First-principles data

formula & space group & measured & functional & remark & cell volume per atom [Å3/atom] \\
\hline
wurtzite GaAs & P63mc & GaAs (F-43m): volume = 22.59 Å³/atom (diffraction) & DFT (PBEsol) & - & 23 \\
As1 B1 & P6$_3$/mmc, hexagonal & As1 B1 (F-43m): volume = 13.63 Å³/atom (diffraction) & vdW-DF-cx & - & 18 \\
Y2Sc3InN6 & C2/m & - & DFT (r2SCAN) & - & 13 \\
Au1 Si3 Sr1 & I4mm, tetragonal & - & DFT (r2SCAN) & - & 19 \\
Ba2 O9 Sr1 Zr3 & P$\bar{3}$m1, trigonal & - & DFT (PBE) & - & 15 \\
Nowotny–Juza LiMgAs & - & - & DFT (PBEsol) & - & 19 \\
Fe1 Ni1 & P$\bar{6}$m2, hexagonal & Fe1 Ni1 (P4/mmm): volume = 11.49 Å³/atom (diffraction) & PET-OMat-S (machine-learned potential) & - & 11 \\
S3 Sn2 Te1 & R$\bar{3}$m, rhombohedral & - & DFT (PBEsol) & - & 26 \\
chalcopyrite CdSiAs$_2$ & - & - & DFT (PBEsol) & - & 24 \\
Ge1 Se1 Sn1 Te1 & Cm, monoclinic & - & DFT (PBEsol) & - & 26 \\
Sn & Cmcm, orthorhombic & Sn (I41/amd): volume = 27.05 Å³/atom (diffraction) & DFT (PBEsol) & - & 35 \\
N2 Sr1 Zn2 & P$\bar{3}$m1, trigonal & - & PET-MAD-S 1.6 (machine-learned potential) & - & 13 \\
Al3 In3 O12 W1 & R3, rhombohedral & - & DFT (r2SCAN) & - & 11 \\
Co1 Cr1 Fe1 O4 & Imma, orthorhombic & - & DFT (PBE) & not the ground state & 10 \\
Al1 In1 N2 & Cm, monoclinic & - & DFT (PBE) & - & 13 \\
Ga4TaNb3O16 & I-42m & - & MACE-MPA-0 (machine-learned potential) & - & 13 \\
SnGe4C & Cm & - & AM05 & - & 21 \\
Co3 Ni3 S3 Sn4 Te1 & Cm, monoclinic & - & DFT (PBEsol) & - & 16 \\
Au & - & volume = 16.96 Å³/atom (diffraction) & DFT (PBE) & - & 18 \\
Ba1 Bi1 Sr1 & Imm2, orthorhombic & - & DFT (PBEsol) & - & 41 \\
C1 Mo1 S1 Ti1 & P$\bar{6}$m2, hexagonal & - & PET-OMat-S (machine-learned potential) & - & 13 \\
Al3 Co1 Ga3 Ni1 Pt2 & Pm, monoclinic & - & PET-OMat-S (machine-learned potential) & - & 15 \\
Cu1 Mg2 O4 Zn1 & Pm, monoclinic & - & DFT (PBEsol) & - & 12 \\
Mo1 Se3 Te1 W1 & Pmc2$_1$, orthorhombic & - & PBE+D3(BJ) & - & 21 \\